Simulation summary

MgFePdPt (Pmma, no. 51), ordering with Pmma symmetry, 100% of pairs unlike by DFT-r2SCAN -> magnetic moment 0.9 μB/atom
Fe2CoPd (I4/mmm, no. 139), lattice parameters set to Fe2CoNi values by DFT-r2SCAN -> magnetic moment 1.9 μB/atom
Fe3Ni2 (P4/mmm, no. 123) by DFT-PBEsol -> magnetic moment 1.7 μB/atom [experiment: Fe0.6Ni0.4 (alloy, Fm-3m): saturation moment per atom 1.78 μB (magnetisation)]
HfCrCN (P3m1) by OFR2 (remark: not the ground state) -> magnetic moment 0.3 μB/atom
CsKReBr6 (F-43m, no. 216) by PBEsol+SOC (remark: not the ground state) -> magnetic moment 0.3 μB/atom
CoNiCu (P3m1, no. 156) by PBEsol+SOC -> magnetic moment 0.7 μB/atom
VZr3Se5Te3 (P3m1) by rVV10 -> magnetic moment 0.1 μB/atom
Fe3InCd2 (P4/mmm, no. 123) by DFT-HSE06 -> magnetic moment 1.4 μB/atom